We ran r2SCAN+U on the (010) surface of Ba2Nd2Fe4O11 (space group Cmmm) and found that its E_surf is 1.11 J/m^2.
When a neutral Y vacancy in Y2CoOs3Si4 (space group C222) (Y-rich) is calculated with DFT-r2SCAN, the ΔEf is 5.10 eV.
When the (100) facet of Hf4MnOs2Ir (space group P4/mmm) (nonmagnetic calculation) is calculated with DFT-r2SCAN, the E_surf is 2.66 J/m^2.
When CsTi3W4Si14N28 (space group P-6) is calculated with DFT-r2SCAN, the B0 is 78 GPa.
When Zn2Al2Se5 (space group Cc) is calculated with HSEsol, the theoretical smallest direct band-gap energy Eg,dir is 2.93 eV, the density is 4.59 g/cm³ and the ΔE vs. competing phases is 10 meV/atom.
When the (11-23) surface of SnSb2I2 (space group P-3m1) is calculated with r2SCAN+rVV10 (remark: perhaps lowered by a distortion), the E_surf is 0.36 J/m^2.
Experiment gives LaZnAsO (P4/nmm) a band gap of 1.5 eV (tetragonal ZrCuSiAs-type, quoted from earlier work). We ran DFT-HSE06 on ZrCuSiAs-type LaZnAsO and found that its theoretical energy band gap is 1.35 eV.
We ran DFT-r2SCAN on Ba4Sc2Hf2O11 (space group P4/mmm) and found that its density is 6.78 g/cm³, its ΔE vs. competing phases is 23 meV/atom and its energy of cohesion is 6.70 eV/atom.
When Hg3Te2Cl2 (space group I213) is calculated with r2SCAN+rVV10, the B0 is 25 GPa.
We ran DFT-r2SCAN on V8Ge5C4 (space group P-6m2) and found that its net magnetic moment μ is 0.00 μB per atom.
When ScAl3O6 (space group R3) is calculated with DFT-HSE06, the average volume per atom is 9.2 A^3/atom.
When Na7Bi2Nb5O21 (space group R3) is calculated with DFT-HSE06, the theoretical energy band gap is 3.41 eV.
We ran r2SCAN, for its lowest face on Sc3CO2 (space group C2/m) and found that its E_surf is 1.27 J/m^2 and its electron work function is 1.75 eV.
When 4H-NbSe2 (space group P-6m2) is calculated with r2SCAN+rVV10, the formation energy per atom is -1.01 eV/atom.
When Er9Zr2Co2Ni6Bi11 (space group C2) is calculated with r2SCAN+rVV10, the shear modulus of elasticity is 52 GPa and the tensile modulus is 130 GPa.
We ran DFT-r2SCAN on Ac2O2Te (space group P-3m1) and found that its ion-clamped dielectric constant (r²SCAN) is 5.27.